Simulation summary

When Ru incorporated on the Ir sublattice in Al2Co2IrMn2Pt (#115) (1 in 4) is calculated with LDA, the density of states within about 0.4 eV of the Fermi energy is 0.496 states/eV per atom, the spin polarization P close to the Fermi level is 57.67 %, the net spin magnetisation per cell is 34.94 Bohr magnetons and the largest single-site spin moment (m_max) is 3.177 Bohr magnetons.

When wolframite-type MoNiO4 is calculated with HISS (remark: not the ground state), the calculated largest spacing between adjacent energy levels near the Fermi level is 3.516 eV, the calculated E_LUMO − E_HOMO is 3.516 eV and the largest single-site spin moment (m_max) is 1.761 Bohr magnetons. When MoNiO4 (P2/c) is measured, the band gap is 1.7 eV (polycrystal, 295 K, optical reflectance edge). When MoNiO4 (C2/m) is measured, the ordered moment is 1.45 μB (for Ni, 1.5 K, neutron powder diffraction).